Calculated properties

| crystal | space group | system | method | remark | calculated band gap [eV] | measured |
|---|---|---|---|---|---|---|
| YAB (YAl₃(BO₃)₄) | - | - | r2SCAN0 | - | 8.62 | optical gap = 7.5 eV (ultraviolet transmission cutoff) |
| Cs₂In₂(Te₄O₁₀)(TeO₃)₂ | P-1, #2 | - | LAK | - | 3.66 | - |
| K3NaSn3Se8 | P4/nbm | on the r2SCAN+rVV10 structure | G0W0@r2SCAN | - | 2.94 | K3NaSn3Se8 (tetragonal): band gap = 2.2 eV |
| pyrite-type RhSe₂ | - | - | vdW-DF2 | - | 0.00 | RhSe2 (IrSe2 structure, Pnma): optical gap = 0.6 eV (polycrystal, n-type) |
| AgTaO₃ | R3c, #161 | - | r2SCAN0 | - | 4.57 | - |
| Ba3Sr2Ti5O15 | C2/m | - | HSE06+D3 | - | 3.36 | Ba0.6Sr0.4TiO3 (alloy, Pm-3m): optical gap = 3.1 eV (ceramic, UV-vis absorption) |
| ThO₂ | Fm-3m, #225 | r²SCAN-relaxed geometry | an optimally tuned hybrid with spin-orbit coupling | - | 6.69 | band gap = 5.75 eV |
| Ba₃Er₂P₄S₁₆ | Pbcn, #60 | - | DFT (PBE) | 4f levels left out | 2.37 | - |